When tetragonal CsHgTl3 in I4mm is calculated with r2SCAN meta-GGA, the density is 8.71 g/cm³, the energy above competing phases is 10 meV/atom, the cohesive energy is 1.63 eV/atom and the states at Fermi level is 0.63 per eV per atom.
When rhombohedral Mg8CrIr7F48 in R-3 is calculated with r2SCAN meta-GGA, the bulk modulus is 32 GPa.
When monoclinic GdBr2Cl in C2/m is calculated with r2SCAN+rVV10, the energy of formation is -2.26 eV/atom.
When cubic MnFeGa2 in Fm-3m (no spin) is calculated with r2SCAN meta-GGA, the density is 8.75 g/cm³, the cohesive energy is 3.06 eV/atom and the states at Fermi level is 1.981 per eV per atom.
When a (0001) slab of hexagonal Pd3InGa2 in P6/mmm is calculated with r2SCAN meta-GGA, the work function is 4.20 eV.
When BiSbTeSe2 in R3m is calculated with HSE06 hybrid DFT, the calculated least direct gap is 0.73 eV. Experiment gives BiSbTeSe2 (tetradymite solid solution, R-3m) a band gap of 0.3 eV (77 K, scanning tunneling spectroscopy).
We ran r2SCAN+rVV10 on V4O5F7 in P1 and found that its energy of formation is -2.96 eV/atom.
We ran HSE06 hybrid DFT on orthorhombic Mg2CdSeS2 in Cmc21 and found that its net moment is 0.00 μB/atom.